Sc4Se4TeS (C2/m, no. 12)
functional: r2SCAN meta-GGA
enthalpy of formation: -1.88 eV per atom

Ba2LaRuO6 (R-3, no. 148), ε_[11-20] = +2%, uniaxial
functional: DFT (PBEsol)
remark: not the ground state
lowest q = 0 optical phonon frequency ν_opt (minus sign if imaginary): 45.91 cm-1

RuB2-type osmium diboride, -1% (001) biaxial strain
functional: PET-OMat-S (machine-learned potential)
cell volume per atom: 9.1 Å3/atom
experiment: unstrained OsB2 (Pmmn): volume = 9.18 Å³/atom (diffraction)

Sr4CuAu (P4/mmm, no. 123)
functional: PET-OMat-S (machine-learned potential)
lowest q = 0 optical phonon frequency ν_opt (minus sign if imaginary): -41.59 cm-1